Simulation summary

As measured, bulk TlCl (Pm-3m) has a band gap of 3.22 eV (indirect). With DFT (PBEsol), we obtain for the (001) surface of TlCl (Fm-3m) (12.7 Å film) a calculated band gap of 2.8 eV.

Calculations on a thin (010)-oriented layer of intermetallic PtPd4Bi (about 8 Å thick, orientation given in the ordered crystal's axes, with nickel in place of the outermost palladium) with DFT (PBEsol) yield a density of states within about 0.2 eV of the Fermi level of 1.221 states/eV per atom, a spin polarisation near the Fermi level of -25.47 % and a largest spin moment on one atom of 0.358 μB.

With hybrid DFT (HSE06), we obtain for V_Al⁰ in intermetallic Zr3Co2PdAl3 (P31m, #157) (27-atom supercell, elemental reference states) (remark: doubtful: it includes the strain energy of another functional's geometry) a formation energy of 2.7 eV.

With hybrid DFT (HSE06), we obtain for intermetallic Hf4ZrCo5(101) surface (P4/mmm, #123) (9.2 Å thick film) a work function of 3.9 eV.

With hybrid DFT (HSE06), we obtain for V_F⁰ (site 1 of 3) in manganese zinc fluoride Mn3ZnF8 (C222, #21) (36-atom supercell) (remark: not the ground state) a mean outward shift of the defect site's first shell of neighbours of -0.069 Å and a largest shift of a host atom of 0.225 Å.

Calculations on intermetallic ZrPdIn2(001) surface (Cmcm, #63) (10.4 Å thick film) with r²SCAN+SOC yield a calculated band gap of 0.0 eV.

Calculations on intermetallic YZrCo2 (P4/mmm, #123) with DFT (r2SCAN) yield a lattice constant a of 3.277 Å and a lattice constant c of 6.651 Å.

Calculations on intermetallic Y2AlIr3 (R-3m, #166) with MACE-MPA-0 (machine-learned potential) yield a formation energy of -0.9 eV per atom.

With HISS, we obtain for CoTeO3 (Pnma) (remark: not the ground state) a magnetic moment of 0.6 μB per atom.

Calculations on N substituting for O (site 1 of 4) in CuZnP2O7 (C2) (1 in 28) with DFT (PBEsol) (remark: doubtful: the moment doesn't fit the electron count, so bands are partly filled on this k-mesh) yield a net spin moment of the cell of 4.322 μB and a largest spin moment on one atom of 0.649 μB.

Calculations on Zr4AlN2 (Cmcm) with PET-OMAD-S (machine-learned potential) yield a shear modulus (Hill average) of 91.32 GPa, a Young's modulus (Hill average) of 228.8 GPa and a Poisson's ratio (Hill average) of 0.253.

Calculations on MgLaCuAsP (Cm, #8) with DFT (r2SCAN) yield a hole mass (harmonic mean over directions) of 0.403 m_e and an energy of mixing from MgLaCuP2 and MgLaCuAs2 in the P3m1 structure of 4.816 meV/atom.

Calculations on a thin (101)-oriented layer of intermetallic BaPt4Al4 (about 8 Å thick, orientation given in the ordered crystal's axes, with zinc in place of the outermost aluminum) with HISS+SOC (remark: doubtful) yield a density of states within about 0.2 eV of the Fermi level of 0.408 states/eV per atom.

With DFT (r2SCAN), we obtain for Ni substituting for Fe (next to 4 Al and 8 Fe) in Fe6GaAl (P4/mmm) (4.17% Ni) a density of states within about 0.4 eV of the Fermi level of 0.464 states/eV per atom, a spin polarisation near the Fermi level of -42.69 %, a net spin moment of the cell of 56.2 μB and a largest spin moment on one atom of 2.641 μB.

With DFT (PBEsol), we obtain for a (10-10) slab of zirconium palladium telluride Zr6PdTe2 (P-62m, #189) (13.3 Å thick film) a work function of 3.7 eV.

Calculations on Hf substituting for Au in purple plague (AuAl2) (Fm-3m) (6.25% Hf) with DFT (PBEsol) (remark: doubtful: the k-mesh, or the interpolation on it, may be too coarse) yield a density of states within about 0.4 eV of the Fermi level of 0.312 states/eV per atom.

With DFT (r2SCAN), we obtain for the (100) surface of CaRh2Ge2 (P4/nmm) (4.2 Å film) a mean distance to the nearest neighbour of 2.518 Å, a distance between the film's outermost nuclei of 2.166 Å and a shortest distance between two atoms of 2.398 Å.

Calculations on V_As⁰ (site 3 of 3) in InAl6P4As3 (R3m, #160) (42-atom supercell) with DFT (PBEsol) (remark: doubtful: it relaxed to a cell whose proportions differ from the given one's by over 8%) yield a net spin moment of the cell of 0.624 μB and a largest spin moment on one atom of 0.055 μB.

Calculations on intermetallic Sc3Zn4Al2(110) surface (C2/m, #12) (7.7 Å thick film) with r²SCAN+D3(BJ)-ATM yield a surface energy of 1.8 J/m².

With HISS, we obtain for intermetallic AuSn2(001) surface (C2/c, #15) (6.4 Å thick film) a work function of 4.5 eV.

Calculations on the (11-20) surface of SrAg2Te2 (P-3m1) (6.9 Å film) with hybrid DFT (HSE06) yield a calculated smallest direct gap of 1.962 eV.

Calculations on Nb3Mo2CrC5N (Cm, #8) with hybrid DFT (HSE06) (remark: not the ground state; doubtful: the cell isn't fully relaxed) yield a magnetic moment of 0.2 μB per atom.

With hybrid DFT (HSE06), we obtain for intermetallic Ti2ZnAl3(10-10) surface (P6_3/mmc, #194) (4.4 Å thick film) a calculated band gap of 0.0 eV.

Calculations on ScRh2Si2 (I4/mmm) with DFT (PBEsol) yield a density of states within about 0.2 eV of the Fermi level of 0.427 states/eV per atom.

With SevenNet-0 (machine-learned potential), we obtain for TiGeO4(001) surface (P2_1/c, #14) (9.8 Å thick film) a surface energy of 0.9 J/m².

Calculations on 6H-BaFeO3 with mBEEF (remark: doubtful: it includes the strain energy of another functional's geometry) yield a formation energy of -2.2 eV per atom.

With BEEF-vdW, we obtain for Mo_Zr in lanthanum zirconium nitride LaZrN2 (R-3m, #166) (on 1 of 7 sublattice sites) a substitution energy of 3.4 eV.

With hybrid DFT (HSE06), we obtain for Fe_Co⁰ (next to 4 Co, 2 Fe, 2 Mn and 4 Ni) in intermetallic MnFe2Co3Ni6 (P2/m, #10) (24-atom supercell, elemental reference states) (remark: doubtful: it includes the strain energy of another functional's geometry) a formation energy of 0.2 eV.

Calculations on a neutral Ag-on-Pd antisite in PdAgO3 (Cmmm) (30-atom cell, from the pure elements) with SevenNet-l3i5 (machine-learned potential) yield a formation energy of 1.6 eV.

Experimentally, Mo2SeS3 (alloy, P63/mmc) has an optical gap of 1.79 eV (1 layer, photoluminescence). Calculations on Mo2SeS3 (Pm, #6) with HSE06+D3 yield a calculated band gap of 1.5 eV.

Calculations on intermetallic FePt8(110) surface (I4/mmm, #139) (11.7 Å thick film) with DFT (PBEsol) yield a surface energy of 2.2 J/m².

With DFT (r2SCAN), we obtain for the barium strontium silver oxide Ba2SrAg3O6 (C2/m, #12) a transverse speed of sound in a polycrystal of 2.754 km/s and an elastic Debye temperature of 361.5 K.